compound	space group	theory	remark	result	expt.
trigonal Ga$_8$Se$_5$S$_3$	P3m1, trigonal	PBE+D3(BJ)	-	formation enthalpy -0.62 eV per atom	-
orthorhombic Pd$_5$PtGeSi$_2$	Amm2, orthorhombic	PET-OMat-S (machine-learned potential)	-	G$_{VRH}$ 44.76 GPa; modulus of elasticity (Hill average) 122.9 GPa; Poisson's ratio (Voigt–Reuss–Hill average) 0.372; polycrystalline longitudinal sound velocity 4.565 km s⁻¹; v$_t$ (polycrystal) 2.059 km s⁻¹; θ$_D$ from elastic constants 280.6 K	-
rhombohedral CaNiC$_2$O$_6$	R$\bar{3}$, rhombohedral	PBE+U	-	net magnetic moment μ 0.20 Bohr magnetons per atom	-
rock-salt hafnium nitride	Fm$\bar{3}$m, cubic	revPBE	-	volume 11.8 Å3/atom	volume 11.53 Å³/atom (diffraction)
Y2InGaO6	P-6m2	BLYP	-	harmonic mean of the directional hole effective masses 1.206 m_0	-
tetragonal hafnium titanate (HfTiO$_4$)	P$\bar{4}$m2, tetragonal	revPBE	doubtful: it includes the strain energy of another functional's geometry	formation enthalpy -2.92 eV per atom	HfTiO4 (orthorhombic alpha-PbO2 type, disordered, Pbcn): formation enthalpy -2034 kJ/mol, or -3.513 eV/atom (powder, 298 K, oxide-melt solution calorimetry with tabulated oxide enthalpies)
GeSi5N8	Pm	SevenNet-0 (machine-learned potential)	-	volume 10.9 Å3/atom	-
Fe3CoMnNi	P4mm	PBEsol	doubtful	net magnetic moment μ 1.01 Bohr magnetons per atom	-